Calculated properties

Li<sub>2</sub>TiWO<sub>6</sub> (Pc) / r²SCAN / optical dielectric constant 5.00 / minimum optical phonon frequency at q = 0 -100 cm-1 / ω<sub>max</sub>(Γ) with LO–TO splitting 871 cm-1
YBi<sub>2</sub>O<sub>3</sub>Cl<sub>3</sub> (P2<sub>1</sub>/m) / r²SCAN / optical dielectric constant 4.82
Mg<sub>2</sub>NbN<sub>3</sub> (Cm) / r²SCAN / optical dielectric constant 7.53 / minimum optical phonon frequency at q = 0 141 cm-1 / ω<sub>max</sub>(Γ) with LO–TO splitting 810 cm-1 / mean polar phonon frequency 180 cm-1
β-zirconium(IV) fluoride / r²SCAN / optical dielectric constant 2.71 / minimum optical phonon frequency at q = 0 86 cm-1 / ω<sub>max</sub>(Γ) with LO–TO splitting 690 cm-1 / mean polar phonon frequency 215 cm-1
Bi<sub>2</sub>TeO<sub>4</sub>Br<sub>2</sub> (I4/mmm) / r²SCAN / optical dielectric constant 6.64
tellurium(IV) oxide (TeO<sub>2</sub>) (Pnma) / r²SCAN / optical dielectric constant 4.96 / minimum optical phonon frequency at q = 0 -6 cm-1 / ω<sub>max</sub>(Γ) with LO–TO splitting 818 cm-1 [observed: TeO2 (alpha, tetragonal paratellurite, P41212): electronic permittivity 5.38 (single crystal, along c, 300 K, FT-IR reflectance)]
NaIrS<sub>2</sub> (Fd-3m) / r²SCAN / optical dielectric constant 8.83
alpha-CdSO4 (Pmn21) / r²SCAN / optical dielectric constant 2.96 / minimum optical phonon frequency at q = 0 64 cm-1 / ω<sub>max</sub>(Γ) with LO–TO splitting 1230 cm-1
Ca<sub>10</sub>V<sub>6</sub>O<sub>25</sub> (P-6) / r²SCAN / optical dielectric constant 3.36 / min. optical phonon freq. -20 cm-1 / ω<sub>max</sub>(Γ) with LO–TO splitting 956 cm-1 / inverse effective dielectric constant (1/ε<sub>∞</sub> − 1/ε_0) 0.200
Bi<sub>2</sub>SeS<sub>2</sub> (R-3m) / r²SCAN / optical dielectric constant 12.61
LaMoN<sub>3</sub> (R3c) / r²SCAN / optical dielectric constant 11.80 / minimum optical phonon frequency at q = 0 93 cm-1 / ω<sub>max</sub>(Γ) with LO–TO splitting 942 cm-1
Ca3Bi2 (P-3m1) / r²SCAN / optical dielectric constant 8.83 / minimum optical phonon frequency at q = 0 58 cm-1 / ω<sub>max</sub>(Γ) with LO–TO splitting 194 cm-1 / mean polar phonon frequency 119 cm-1
cubic sodium metatantalate (Pm-3m) / r²SCAN / optical dielectric constant 4.65 / min. optical phonon freq. -75 cm-1 / ω<sub>max</sub>(Γ) with LO–TO splitting 874 cm-1
NaTl<sub>3</sub>Se<sub>4</sub> (P4/mcc) / r²SCAN / optical dielectric constant 9.42
AgAuS (Cmcm) / r²SCAN / optical dielectric constant 8.79 / minimum optical phonon frequency at q = 0 12 cm-1 / ω<sub>max</sub>(Γ) with LO–TO splitting 348 cm-1
Na₂GaAlSi₂O₈ (P4̄) / r²SCAN / optical dielectric constant 2.42 / minimum optical phonon frequency at q = 0 78 cm-1 / ω<sub>max</sub>(Γ) with LO–TO splitting 1064 cm-1 / mean polar phonon frequency 192 cm-1
Rb<sub>3</sub>Lu<sub>2</sub>(AsO<sub>4</sub>)<sub>3</sub> (C2/c) / r²SCAN / optical dielectric constant 3.01 / minimum optical phonon frequency at q = 0 -9 cm-1 / ω<sub>max</sub>(Γ) with LO–TO splitting 936 cm-1
PbICl (Pnma) / r²SCAN / optical dielectric constant 6.65
RbMgAlF<sub>6</sub> (Imma) / r²SCAN / optical dielectric constant 1.93
Li<sub>3</sub>LaO<sub>3</sub> (P6<sub>3</sub>/mmc) / HSE06 / optical dielectric constant 3.18 / minimum optical phonon frequency at q = 0 -41 cm-1 / ω<sub>max</sub>(Γ) with LO–TO splitting 882 cm-1
CaI3(SCN) (P21/m) / r²SCAN / optical dielectric constant 3.93
RbVMoO6 (Pnma) / r²SCAN / optical dielectric constant 3.54 / min. optical phonon freq. 39 cm-1 / ω<sub>max</sub>(Γ) with LO–TO splitting 1040 cm-1 / maximum principal refractive index n<sub>max</sub> 2.04 / maximum principal value of the molybdenum Born effective charge tensor 7.55 e
NaMoO3F (C2/m) / HSE06 / optical dielectric constant 2.75 / minimum optical phonon frequency at q = 0 69 cm-1 / ω<sub>max</sub>(Γ) with LO–TO splitting 1066 cm-1
Be<sub>7</sub>GeN<sub>6</sub> (R-3m) / r²SCAN / optical dielectric constant 4.56 / min. optical phonon freq. 160 cm-1 / ω<sub>max</sub>(Γ) with LO–TO splitting 1154 cm-1 / Reststrahlen band width (Re ε < 0) within 770–1250 cm⁻¹ 29 cm-1